| compound | symmetry | measured | theory | V/N [Å^3/atom] |
|---|---|---|---|---|
| YNi | Cmcm | YNi (Pnma): volume 20.34 Å³/atom (diffraction) | r²SCAN | 20.1 |
| barium manganese ruthenium hydride (BaMnRuH6) | Cc, #9 | - | r²SCAN | 11.5 |
| ScMgIn intermetallic | Cmmm, #65 | - | r²SCAN | 22.3 |
| thallium cobalt vanadium chloride (Tl2CoVCl6) | Fm-3m, #225 | - | r2SCAN+U | 24.2 |
| iron niobium iodide (FeNbI6) | P-31m, #162 | - | r2SCAN+U | 39.5 |
| ZrNi3 intermetallic | R-3m, #166 | ZrNi3 (P63/mmc): volume 13.13 Å³/atom (diffraction) | GGA-PBE | 13.2 |
| Co2TeO6 | P312, #149 | - | r2SCAN+U | 10.1 |
| CuHgSeBr | Pmma | volume 25.45 Å³/atom (diffraction) | r2SCAN+D4 | 25.6 |
| Fe5Si3O12 | R-3c | Fe5Si3O12 (Ia-3d): volume 10.06 Å³/atom (diffraction) | r2SCAN+U | 10.1 |
| In2Ti3TeO12 | P1 | - | r²SCAN | 11.3 |
| scandium manganese silicide (Sc5MnSi4) | C2/m, #12 | - | GGA-PBE | 18.1 |
| protactinium ruthenium osmium boride (PaRu2Os2B4) | P4_2, #77 | - | r²SCAN | 12.4 |
| Co2O2(SO4)·2H2O | I-4, #82 | - | r2SCAN+rVV10 | 8.9 |
| yttrium iron bromide (YFeBr) | P-3m1, #164 | - | r2SCAN+rVV10 | 23.6 |
| tin sulfide (SnS2) | I-42d, #122 | - | r²SCAN | 28.9 |
| Cs3NiO4 | P-1, #2 | - | r2SCAN+U | 22.4 |